| compound | symmetry | case | functional | remark | electron effective mass [mₑ] | lab value |
|---|---|---|---|---|---|---|
| diamond (C) | - | +1% biaxial strain in the (001) plane | GLLB-SC | - | 0.39 | unstrained C (diamond, Fd-3m): electron mass = 0.386 m_e (single crystal, conductivity, time-resolved cyclotron resonance) |
| rock-salt CaSe | Fm-3m | at 4 GPa | MS2 | - | 0.37 | - |
| wurtzite AlN | P63mc | at 4.5 GPa | PBE+D3(BJ) | - | 0.31 | - |
| CsAu | Pm-3m, no. 221 | -1.2% uniaxial strain along [001] | PBE+D3(BJ) | doubtful | 0.24 | - |
| zinc-blende CuCl | - | - | PBEsol | - | 0.20 | electron mass = 0.5 m_e (quoted handbook value) |
| SnSiO$_{4}$ | Cmmm, no. 65 | - | PBEsol | - | 0.27 | - |
| wurtzite CdS | - | - | LDA | - | 0.10 | electron mass = 0.21 m_e (hexagonal) |
| Na$_{3}$VSe$_{4}$ | I-43m, no. 217 | - | r2SCAN | - | 0.85 | - |
| Ba2ZnN2 | I4/mmm | - | PBE+SOC | - | 0.81 | - |
| CaCN$_{2}$ | R-3m, no. 166 | at 2 GPa | PBEsol | - | 0.60 | - |
| InAl$_{3}$P$_{4}$ | R3m, no. 160 | - | rSCAN | - | 0.34 | - |
| Li$_{4}$HCl$_{3}$ | Pm-3m, no. 221 | - | r²SCAN+rVV10 | - | 0.52 | - |
| InGaAlAs$_{3}$ | Imm2, no. 44 | - | PBEsol | - | 0.04 | - |
| ScAlN$_{2}$ | P4/mmm, no. 123 | - | GLLB-SC | - | 0.35 | - |
| zinc-blende AlAs | F-43m | - | PBEsol | - | 0.31 | electron mass = 0.35 m_e (zincblende, X minimum) |
| ScGaN$_{2}$ | R-3m, no. 166 | - | LDA | - | 0.48 | - |